Computed values

PET-MAD-S 1.6 (machine-learned potential) gives PbCdSSe (R3m) a C44 of 27.22 GPa, a Voigt-Reuss-Hill Poisson ratio ν_VRH of 0.331, a polycrystalline longitudinal sound velocity of 3.571 km/s, a polycrystalline transverse sound velocity of 1.795 km/s and an elastic Debye temperature θ_D of 206.0 K.
PBEsol on HSE06 bands + spin-orbit coupling gives RbCdAs (P4/nmm) an electron mobility averaged over all directions at 300 K of 651.0 cm²/(V s), an ab-plane electron mobility μ_e at T = 300 K of 751.7 cm²/(V s), an electron mobility μ_e in the c direction at 300 K of 449.4 cm²/(V s), an orientation-averaged mobility of holes at 300 K of 50.82 cm²/(V s), a basal-plane hole mobility at 300 K of 71.33 cm²/(V s) and a c-axis μ_p at 300 K of 9.809 cm²/(V s).
r2SCAN+SOC gives La4Ga2Pb3Ge3 (C2) a calculated bandgap energy of 0.0 eV.
DFT-PBEsol gives LiAg3TiSe4 (P-43m) a V/N of 24 Å³/atom.
DFT-PBEsol predicts that CsVOBr3Cl (P1) (remark: doubtful) has a conduction-band effective mass of 2.83 m_0.
PET-OMat-S+D3(BJ) (machine-learned potential) gives BaMg2SeS2 (Immm) (+3% uniaxial strain along [001], other dimensions held) an energy relative to the unstrained structure of 6.479 meV per atom and a longitudinal stress in uniaxial tension (+) or compression (−) of 2.772 GPa.
PET-MAD-S 1.6 (machine-learned potential) predicts that Zr4RuAlN2 (P-6m2) has a formation energy from the elements of -1.1 eV atom⁻¹.
r2SCAN+SOC gives SrAl2P2 (R-3m) a V/N of 23 Å³/atom.
PET-OMAD-S (machine-learned potential) gives HfZr3Hg2 (P4mm) a G_H of 22.73 GPa, a Young's modulus E in the Hill approximation of 63.57 GPa, a C11 of 132.2 GPa, a C12 of 84.49 GPa, a C13 of 103.5 GPa and a C33 of 103.1 GPa.
PBEsol+DMFT predicts that WMnFeAl (F-43m) has a largest long-lived d-shell local moment in the paramagnetic state of 0.104 μB, a largest instantaneous d-shell magnetic moment of 1.777 μB and a QP mass enhancement of 1.232.
DFT-r2SCAN gives perovskite KTaO3 an a of 3.990 angstrom, a mass per unit volume of 7.006 g/cc and an average distance from each atom to its closest neighbor of 2.160 angstrom. Measurements on KTaO3 (Pm-3m) find a = 3.989 Å (perovskite, cubic or pseudocubic cell) and a density of 7.012 g/cm³ (cubic perovskite).
DFT-PBEsol predicts that CaInVF6 (P312) (-2.25% uniaxial strain along [0001], other dimensions held) has a maximum atom-resolved spin moment of 1.605 μB, an energy relative to the unstrained structure of 0.817 meV per atom and a longitudinal stress in uniaxial tension (+) or compression (−) of -0.682 GPa.
DFT-HSE06 predicts that GaAl2N3 (Imm2) (+1.5% uniaxial strain along [001], other dimensions held) has a calculated bandgap energy of 4.5 eV. As measured, GaAl2N3 (alloy, P63mc) has a band gap of 4.87 eV (film, optical transmittance and reflectance).
DFT-r2SCAN predicts that MoPdGa (P-6m2) has a ρ_0λ within the basal plane of 9.269 10⁻¹⁶ Ω m² and a ρ_0λ along c of 6.817 10⁻¹⁶ Ω m².
PET-OMat-S (machine-learned potential) predicts that CoNi2In3 (P4/mmm) (remark: without LO-TO splitting) has a top zone-centre optical mode of 182 cm⁻¹.
PET-OMat-S (machine-learned potential) predicts that YZrSnC (P-3m1) has a C44 of 56.69 GPa, a Voigt-Reuss-Hill Poisson ratio ν_VRH of 0.244, a polycrystalline longitudinal sound velocity of 5.153 km/s, a polycrystalline transverse sound velocity of 3.000 km/s and an elastic Debye temperature θ_D of 363.9 K.
CAM-B3LYP predicts that Sr4HfPbO8 (P2/m) has a bulk modulus B of 116 GPa.
PET-OMat-S (machine-learned potential) gives delafossite AgAlO2 (R-3m) a V/N of 11 Å³/atom. As measured, AgAlO2 (P63/mmc) has a volume of 11.09 Å³/atom (diffraction).
DFT-r2SCAN gives BaAgBi (P-6m2) a DOS within ~0.2 eV of E_F of 0.048 states/eV per atom.
HSE06+D3 gives P2SSe2 (R-3m) (on the lattice of As2SSe2) a calculated E_g^dir of 0.933 eV.
r2SCAN+D3(BJ)-ATM predicts that TaAu5 (C2/m) (+1.5% biaxial strain in the (001) plane) has a calculated bandgap energy of 0.0 eV.
DFT-HSE06 gives SnHg4Se2Te3 (R3m) (on the lattice of SnPb4Se2Te3) a calculated bandgap energy of 0.0 eV.
PET-MAD-S 1.6 (machine-learned potential) predicts that CsNaGe2F6 (Pm) (remark: without LO-TO splitting) has a top zone-centre optical mode of 556 cm⁻¹.
DFT-HSE06 gives CaAl2Se4 (Cccm) a calculated bandgap energy of 3.9 eV.
HSE06+D3(BJ) gives black P (Cmce) (-1.5% uniaxial strain along [100]) (remark: without LO-TO splitting) a top zone-centre optical mode of 504 cm⁻¹. Experimentally, unstrained P (orthorhombic A17 black phosphorus, Cmce) has a highest zone-centre phonon of 467 cm⁻¹ (Raman).
DFT-HSE06 gives Sc2RuIr (P4/mmm) a DOS within ~0.4 eV of E_F of 0.355 states/eV per atom.
DFT-r2SCAN gives MgCd7S8 (P3m1) a conduction-band effective mass of 0.18 m_0.
DFT-HSE06 predicts that La2Pd2O5 (P42/m) has a calculated E_g^dir of 2.965 eV.
PET-OMat-S (machine-learned potential) predicts that CuZr2N (R-3m) has a softest optical mode frequency at q = 0 (negative if unstable) of 116.3 cm⁻¹.
DFT-HSE06 gives Cs2KRuH6 (Fm-3m) (remark: doubtful: the run may have ended in a false, metastable or unconverged electronic or spin state) a formation energy from the elements of -0.1 eV atom⁻¹.
DFT-r2SCAN gives YZrSb (P4/nmm) a DOS within ~0.2 eV of E_F of 0.860 states/eV per atom, a directionally averaged bare plasma frequency of 3.316 eV, an in-plane Drude plasma frequency of 3.828 eV, a Drude plasma frequency for light polarized along c of 1.918 eV, a direction-averaged ρλ of 16.12 10⁻¹⁶ Ω m² and a ρ_0λ within the basal plane of 12.28 10⁻¹⁶ Ω m².
DFT-r2SCAN gives wurtzite GaP (P63mc) (+3% biaxial strain in the (11-20) plane) a lattice strain Δd/d_0 of the (11-20) planes of -1.275 %.